Hf4Se3S5 (space group Cm, #8), 2D sheet, 2-layer by r²SCAN+rVV10 -> conduction band minimum below the vacuum level 5.3 eV
B11 TiAg (space group P4/nmm), (100) surface, 8.6 Å film by DFT-LDA (remark: doubtful) -> D(E) averaged from about 0.2 eV below to about 0.2 eV above EF 0.853 states/eV per atom
CuAu-ordered GaInP2 (space group P-4m2, #115) by PBE+D4 -> V/N 23 A^3/atom
rock-salt BaS (space group Fm-3m), (110) surface, 9.1 Å film by PBE+D3(BJ) -> computed bandgap energy 2.2 eV; vs experiment: bulk BaS (rock salt, Fm-3m): band gap = 3.78 eV (indirect)
α-elemental tin, (110) face, 18.8 Å thick hydrogen-passivated film by WC (remark: doubtful) -> D(E) averaged from about 0.2 eV below to about 0.2 eV above EF 0.014 states/eV per atom
rocksalt scandium(III) nitride by r2SCAN meta-GGA -> V/N 11 A^3/atom; vs experiment: volume = 10.94 Å³/atom (diffraction)
NiAs-type chromium(II) telluride, Br_Te defect, doped with 5.56% bromine by r2SCAN meta-GGA -> cell length a 4.126 Å, c 6.458 Å, average bond length at the dopant site (6 nearest neighbors) 2.942 Å, relative change in mean atomic volume 0.248 %
Zn4CdS4Te (space group Cm, #8), Ga_Zn defect (site 2 of 4), 1 in every 12 substituted by DFT (PBE) (remark: doubtful: the moment doesn't fit the electron count, so bands are partly filled on this k-mesh) -> net spin magnetization integrated over the cell 0.789 μ_B, maximum local spin moment 0.212 μ_B